Calculated properties

Hg2Zn2S3Se (P3m1) by GGA-PBEsol → average volume per atom 23 Å³/atom
InS (P63/mmc) by HSE → calculated band gap E_g 1.5 eV [observed: InS (orthorhombic, Pnnm): band gap = 2.11 eV (single crystal, 10 K, optical absorption)]
HfN3Ta2 (P-6m2) by PET-OMat-S (machine-learned potential) → VRH shear modulus G 140.0 GPa, modulus of elasticity (Hill average) 361.6 GPa, c11 422.7 GPa, c12 158.2 GPa, c13 235.7 GPa, c33 558.6 GPa
Au5PdSn2 (Pmm2) by DFT-LDA (remark: without LO-TO splitting) → maximum zone-center phonon frequency (no LO-TO splitting) 168 1/cm
LaScB2S6 (R-3) by GGA-PBEsol → orientationally averaged effective hole mass (harmonic average) 0.658 m₀
GeN8Si2Sn3 (Pm) by PBE+D3(BJ) (remark: doubtful) → orientationally averaged effective hole mass (harmonic average) 2.007 m₀
SSeSn (P-6m2), lattice parameters set to MoSSe values by PBE+D3(BJ) → N(E) within ~0.2 eV of E_F 0.439 states/eV per atom
O3-type CoNaO2, uniaxial [1-100] strain of +2% by TASK (remark: doubtful: the result may have an error that comes from the set-up or the analysis) → average electron effective mass 1.53 m₀